## TaNb2CN2 [Immm]
PBEsol results
volume per atom: 11 Å3/atom

## Ti2NbVN4 [C2/m]
GFN1-xTB (tight binding) results
volume per atom: 8 Å3/atom

## orthorhombic SnGe3O8 [Immm, no. 71], under uniaxial strain of +1.2% in the [010] direction
PET-OMAD-S (machine-learned potential) results
volume per atom: 10 Å3/atom

## Ga3AlO6 [Cm], -3.6% uniaxial strain along [010]
PBE results
volume per atom: 11 Å3/atom

## ZrFeGe2 [Immm]
PBE results
volume per atom: 16 Å3/atom

## tetragonal RuCuAl4 [P4/nmm, no. 129], (001) plane strained biaxially by +2%
PET-OMat-S (machine-learned potential) results
volume per atom: 17 Å3/atom

## alpha-LaC2, at 2 GPa
r2SCAN+D4 results
volume per atom: 17 Å3/atom
measured: LaC2 (I4/mmm) at ambient pressure: volume 16.95 Å³/atom (diffraction)

## tetragonal RhCuAl2 [P4mm, no. 99]
BLYP results
volume per atom: 15 Å3/atom

## monoclinic Pd3Ni3GeSi2 [Pm, no. 6]
PBEsol results
volume per atom: 13 Å3/atom

## CuPt-ordered In2SbAs
PET-OMAD-S (machine-learned potential) results
volume per atom: 31 Å3/atom

## Mg5S3Se2 [R3m]
MACE-MPA-0 (machine-learned potential) results
volume per atom: 25 Å3/atom

## tetragonal YTiSi [P4/nmm, no. 129]
SevenNet-0 (machine-learned potential) results
volume per atom: 21 Å3/atom

## fluorite-type CoSi2 [Fm-3m], +1.6% biaxial strain in the (110) plane
PBEsol results
volume per atom: 13 Å3/atom
measured: unstrained CoSi2 (Fm-3m): volume 12.87 Å³/atom (diffraction)

## rhombohedral Zr3TaC4 [R-3m, no. 166]
PET-OMat-S (machine-learned potential) results
volume per atom: 13 Å3/atom

## trigonal Se, (0001) plane strained biaxially by -2.4%
r2SCAN+rVV10 results
volume per atom: 26 Å3/atom
measured: unstrained Se (P3221): volume 27.10 Å³/atom (diffraction)

## rhombohedral Sn2C3Si3 [R3m, no. 160]
PET-OMat-S (machine-learned potential) results
volume per atom: 17 Å3/atom

## tetragonal Sr2HfZrO6 [P4/mmm, no. 123]
PBE+U results
volume per atom: 14 Å3/atom

## monoclinic W3NbSi8 [P2/m, no. 10]
PET-OMAD-S (machine-learned potential) results
volume per atom: 14 Å3/atom

## Sc2CuSiN4 [P-6m2]
PET-OMAD-S (machine-learned potential) results
volume per atom: 11 Å3/atom

## tetragonal AlInGa6As8 [I-42m, no. 121], under uniaxial strain of -0.5% in the [100] direction
PET-OMat-S (machine-learned potential) results
volume per atom: 24 Å3/atom

## fcc Cu
PBEsol results
volume per atom: 11 Å3/atom
measured: volume 11.81 Å³/atom (diffraction)

## trigonal RuNi2Co3 [P3m1, no. 156]
MACE-MPA-0 (machine-learned potential) results
volume per atom: 12 Å3/atom

## fcc Sn
PBE results
volume per atom: 28 Å3/atom
measured: Sn (I41/amd): volume 27.06 Å³/atom (298 K, diffraction)

## cubic Mn [Fm-3m, no. 225]
AM05 results
volume per atom: 10 Å3/atom
measured: Mn (I-43m): volume 12.20 Å³/atom (diffraction)

## monoclinic TaWS2Te2 [Cm, no. 8], under uniaxial strain of +2% in the [010] direction
r2SCAN+D3(BJ) results
volume per atom: 22 Å3/atom

## tetragonal YIr2Si2 [I4/mmm, no. 139]
PBEsol results
volume per atom: 16 Å3/atom
measured: YIr2Si2 (P4/nmm): volume 16.12 Å³/atom (293 K, diffraction)

## HfTa2NbN4 [Cmmm], at 4.5 GPa
PET-MAD-S 1.6 (machine-learned potential) results
volume per atom: 11 Å3/atom

## hexagonal YInH6O6 [P-6, no. 174]
LAK results
volume per atom: 9 Å3/atom

## monoclinic SnGe [C2/m, no. 12]
PET-OMat-S (machine-learned potential) results
volume per atom: 24 Å3/atom

## monoclinic Si3GeO8 [C2/m, no. 12]
PBE results
volume per atom: 8 Å3/atom

## Ni3Fe [R-3m], -2% uniaxial strain along [11-20]
MACE-MPA-0 (machine-learned potential) results
volume per atom: 11 Å3/atom
measured: unstrained Ni3Fe (Pm-3m): volume 11.14 Å³/atom (diffraction)

## rhombohedral MoSn3S8 [R-3m, no. 166]
PBE results
remark: not the ground state
volume per atom: 24 Å3/atom